First-principles data

crystal; symmetry; case; measured; theory; result
wurtzite-stannite Ag2HgSnSe4; -; +1% uniaxial strain along [001]; "Ag2HgSnSe4 (Pmn21): a = 8.461, b = 7.34, c = 6.99 Å (diffraction, on the paper's own axes); unstrained Ag2HgSnSe4 (orthorhombic, Pmn21): density = 6.523 g/cm³ (calculated from X-ray cell)"; r²SCAN; "lattice constant a 8.448 Å; lattice constant b 7.468 Å; lattice constant c 7.174 Å; density 6.244 g/cm³; mean distance to the nearest neighbour 2.590 Å; shortest distance from Hg to its first shell of neighbours 2.657 Å"
Nb3VO10; P1; +1.6% biaxial strain in the (001) plane; -; r²SCAN; "lattice constant a 4.910 Å; lattice constant b 5.605 Å; lattice constant c 6.687 Å; density 4.891 g/cm³; mean distance to the nearest neighbour 1.815 Å; shortest distance from Nb to its first shell of neighbours 1.770 Å"
Cs4Ca4AsPSb2; #39; at 1.5 GPa; -; r²SCAN; "lattice constant a 10.39 Å; lattice constant b 10.40 Å; lattice constant c 16.69 Å; density 3.836 g/cm³; mean distance to the nearest neighbour 3.200 Å; shortest distance from Cs to its first shell of neighbours 3.685 Å"
Mg2Cd3S3Se2; #44; -; -; HSE; "lattice constant a 4.180 Å; lattice constant b 4.187 Å; lattice constant c 29.32 Å; density 4.141 g/cm³; mean distance to the nearest neighbour 2.529 Å; shortest distance from Cd to its first shell of neighbours 2.554 Å"
Ta3CuAu2Zn6; #65; -; -; r²SCAN; "lattice constant a 4.009 Å; lattice constant b 12.04 Å; lattice constant c 7.563 Å; density 12.67 g/cm³; mean distance to the nearest neighbour 2.695 Å"
orthorhombic Cr2B; -; +1.2% biaxial strain in the (001) plane; "Cr2B (Fddd): a = 4.261, b = 7.402, c = 14.704 Å (powder, X-ray diffraction, on the paper's own axes); unstrained Cr2B (orthorhombic, Fddd): density = 6.53 g/cm³ (calculated from lattice constants)"; r²SCAN; "lattice constant a 4.240 Å; lattice constant b 7.381 Å; lattice constant c 14.41 Å; density 6.762 g/cm³; mean distance to the nearest neighbour 2.170 Å; shortest distance from B to its first shell of neighbours 2.128 Å"
C11H20N2O3; P1; at 2 GPa; C11H20N2O3 (P1): a = 6.006, b = 6.878, c = 7.972 Å (single crystal, 298 K, single-crystal X-ray diffraction, on the paper's own axes); r²SCAN+D3(BJ); "lattice constant a 5.659 Å; lattice constant b 6.806 Å; lattice constant c 7.295 Å; density 1.438 g/cm³; mean distance to the nearest neighbour 1.125 Å; shortest distance from H to its first shell of neighbours 1.063 Å"
foordite SnNb2O6; -; -2.4% uniaxial strain along [100]; SnNb2O6 (C2/c): a = 17.12 Å (film, 20 nm, X-ray diffraction, on the paper's own axes); r²SCAN; "lattice constant a 16.76 Å; lattice constant b 4.934 Å; lattice constant c 5.602 Å; density 5.742 g/cm³; mean distance to the nearest neighbour 1.907 Å; shortest distance from O to its first shell of neighbours 1.835 Å"
Sc4AsTe4; C2/m; -; -; r²SCAN; "lattice constant a 13.59 Å; lattice constant b 4.058 Å; lattice constant c 10.04 Å; density 5.315 g/cm³; mean distance to the nearest neighbour 2.820 Å; β of the conventional cell 120.2 °"
PrSCl; #129; -; -; GGA-PBEsol; "lattice constant a 4.166 Å; lattice constant c 7.458 Å; density 5.347 g/cm³; mean distance to the nearest neighbour 2.817 Å; shortest distance from Cl to its first shell of neighbours 2.891 Å; longest distance from Cl to its first shell of neighbours 2.946 Å"
C15Bi2O15W3; #2; at 1.5 GPa; C15Bi2O15W3 (P-1): a = 6.927, b = 10.853, c = 17.25 Å (X-ray diffraction, on the paper's own axes); r²SCAN+rVV10; "lattice constant a 6.576 Å; lattice constant b 10.38 Å; lattice constant c 16.42 Å; density 4.330 g/cm³; mean distance to the nearest neighbour 1.316 Å; shortest distance from O to its first shell of neighbours 1.142 Å"
33R-SiC; R3m; -; "a = 3.08, c = 83.1 Å (33R); SiC (phase not stated): density = 3211 kg/m³, or 3.211 g/cm³"; r²SCAN; "lattice constant a 3.078 Å; lattice constant c 83.07 Å; density 3.225 g/cm³; mean distance to the nearest neighbour 1.884 Å; shortest distance from C to its first shell of neighbours 1.883 Å; longest distance from C to its first shell of neighbours 1.893 Å"